Cu2Se (space group Pn-3m) / DFT-PBEsol / lowest zone-centre optic mode frequency (negative when imaginary): -40.90 1/cm
Mg2SiO4 (space group Fd-3m), -2.4% biaxial strain in the (001) plane / DFT-PBEsol (remark: without LO-TO splitting) / highest Γ-point phonon frequency: 839 1/cm [measured: unstrained Mg2SiO4 (spinel, Fd-3m): highest zone-centre phonon = 837 cm⁻¹ (powder, micro-Raman)]